Computed values

[DFT (PBEsol)] RuRh₄Ni₅ (space group P3m1, No. 156), (0001) biaxial strain, ε = +1.5%: D(E) averaged from about 0.2 eV below to about 0.2 eV above E_F = 1.694 states/eV per atom, spin polarization ratio near the Fermi energy = -33.82 %, highest spin magnetic moment among all atomic sites = 0.788 μ_B, total energy per atom referenced to zero strain = 7.507 meV atom⁻¹, average in-plane normal stress (+ tensile, − compressive) = 6.298 GPa
[DFT (PBEsol)] CoAu₂Al₂ (space group I4/mmm, No. 139), fixed CoCu₂Al₂ cell: D(E) averaged from about 0.2 eV below to about 0.2 eV above E_F = 0.877 states/eV per atom, spin polarization ratio near the Fermi energy = -60.33 %, highest spin magnetic moment among all atomic sites = 1.435 μ_B
[AM05] Ni₂Nb₂Si₃Ge (space group P4mm, No. 99), fixed Ni₂Mo₂Si₃Ge cell: D(E) averaged from about 0.2 eV below to about 0.2 eV above E_F = 0.674 states/eV per atom
[DFT (r2SCAN)] CoNiPt₆ (space group I4/mmm, No. 139): D(E) averaged from about 0.2 eV below to about 0.2 eV above E_F = 0.807 states/eV per atom, spin polarization ratio near the Fermi energy = -37.65 %, highest spin magnetic moment among all atomic sites = 2.255 μ_B
[vdW-DF2] V₅S₄ (space group I4/m, No. 87), ε_[001] = +0.5%, uniaxial: D(E) averaged from about 0.2 eV below to about 0.2 eV above E_F = 0.672 states/eV per atom
[r2SCAN+SOC] Nb2Co3Cu (space group R-3m): D(E) averaged from about 0.2 eV below to about 0.2 eV above E_F = 1.245 states/eV per atom
[DFT (r2SCAN)] MnGe (manganese monogermanide) (space group P2₁3, No. 198), (111) biaxial strain, ε = -2%: D(E) averaged from about 0.2 eV below to about 0.2 eV above E_F = 0.468 states/eV per atom, spin polarization ratio near the Fermi energy = -12.20 %, highest spin magnetic moment among all atomic sites = 2.777 μ_B; vs measured: unstrained MnGe (B20, P213): ordered moment = 1.81 μB (for Mn, neutron powder diffraction)
[hybrid DFT (HSE06)] Hf₃Ge₂ (space group P4/mbm, No. 127): D(E) averaged from about 0.2 eV below to about 0.2 eV above E_F = 0.483 states/eV per atom
[DFT (r2SCAN)] V4C3O (space group R-3m): D(E) averaged from about 0.2 eV below to about 0.2 eV above E_F = 0.506 states/eV per atom
[DFT (r2SCAN)] Zr₂TiMoN₄ (space group P2/m, No. 10), (100) biaxial strain, ε = +3%: D(E) averaged from about 0.2 eV below to about 0.2 eV above E_F = 0.326 states/eV per atom, total energy per atom referenced to zero strain = 28.11 meV atom⁻¹, average in-plane normal stress (+ tensile, − compressive) = 13.92 GPa
[hybrid DFT (HSE06)] FeCo₃Pt (space group P2₁/m, No. 11), (001) biaxial strain, ε = -1.5%: D(E) averaged from about 0.2 eV below to about 0.2 eV above E_F = 0.301 states/eV per atom, spin polarization ratio near the Fermi energy = -40.89 %, highest spin magnetic moment among all atomic sites = 3.348 μ_B
[DFT (PBEsol)] Zr7In (space group Cmmm), at 3 GPa: D(E) averaged from about 0.2 eV below to about 0.2 eV above E_F = 1.226 states/eV per atom
[DFT (r2SCAN)] BaCu2P2 (space group I4/mmm), +3.6% biaxial strain in the (100) plane: D(E) averaged from about 0.2 eV below to about 0.2 eV above E_F = 0.521 states/eV per atom, average in-plane normal stress (+ tensile, − compressive) = 4.911 GPa
[LDA (VWN)] HfIrFeB₂ (space group I4̄m2, No. 119): D(E) averaged from about 0.2 eV below to about 0.2 eV above E_F = 0.588 states/eV per atom
[MGGAC] Fe2CrCSn (space group P4/mmm), +2% biaxial strain in the (001) plane, other dimensions held: D(E) averaged from about 0.2 eV below to about 0.2 eV above E_F = 0.709 states/eV per atom, spin polarization ratio near the Fermi energy = -44.18 %, highest spin magnetic moment among all atomic sites = 2.225 μ_B
[DFT (r2SCAN)] MoRu₄Co₃ (space group Cmm2, No. 35), at 1.5 gigapascals: D(E) averaged from about 0.2 eV below to about 0.2 eV above E_F = 0.932 states/eV per atom, spin polarization ratio near the Fermi energy = -5.69 %, highest spin magnetic moment among all atomic sites = 1.342 μ_B